DFT results

r2SCAN+U+rVV10 predicts that NiMn2VO6 (P1) has a volume of 9.9 Å³/atom.
r2SCAN predicts that Cs2RbNa(O2)2 (C2) has a volume of 22.7 Å³/atom.
PBE predicts that WB12 (Fm-3m) has a volume of 7.6 Å³/atom.
r2SCAN+U predicts that Rb3NiO2(CO3) (P-1) has a volume of 18.7 Å³/atom.
r2SCAN gives PbSc2S4 (Pnma) a volume of 21.7 Å³/atom. Experimentally, PbSc2S4 (Pnma) has a volume of 21.40 Å³/atom (diffraction).
r2SCAN+rVV10 gives KNbO2 (Cm) a volume of 13.0 Å³/atom.
r2SCAN predicts that Ta9H7 (Imm2) has a volume of 11.2 Å³/atom.
r2SCAN gives CsMn3CuAs3 (Pmm2) a volume of 22.8 Å³/atom.
r2SCAN gives GaGe2 (I41/amd) a volume of 23.1 Å³/atom.
PBE gives LiLa2Pt3 (R-3m) a volume of 19.8 Å³/atom.
r2SCAN+rVV10 gives Rb2Ba4S5 (P-3m1) a volume of 33.5 Å³/atom.
PBE gives LaNi4Si (Cmmm) a volume of 14.5 Å³/atom.
r2SCAN gives TiO2 (Cm) a volume of 11.3 Å³/atom. Experiment gives TiO2 (P42/mnm) a volume of 10.39 Å³/atom (diffraction).
PBE gives Sc4Rh7Si6 (Im-3m) a volume of 15.3 Å³/atom.
PBE gives SrFeH8 (P42/nmc) a volume of 8.3 Å³/atom.
r2SCAN+rVV10 predicts that ScSbTe (P4/nmm) has a volume of 25.2 Å³/atom.
r2SCAN+U predicts that RbCoO2 (P4/nmm) has a volume of 15.4 Å³/atom.
r2SCAN predicts that Na2SnGe2O7 (P-1) has a volume of 12.9 Å³/atom.
r2SCAN predicts that Cu2N2IBr (Pmn21) has a volume of 23.2 Å³/atom.
HSEsol gives LuScCl3 (C2/m) a volume of 23.0 Å³/atom.
r2SCAN gives ScNiB2 (Pnma) (no spin) a volume of 10.2 Å³/atom.
r2SCAN predicts that YAcOs4P4 (P4/mmm) has a volume of 17.4 Å³/atom.
r2SCAN+rVV10 predicts that TaSCl (R3m) has a volume of 19.2 Å³/atom.
r2SCAN gives CrMn3Sb4 (P2/m) a volume of 21.7 Å³/atom.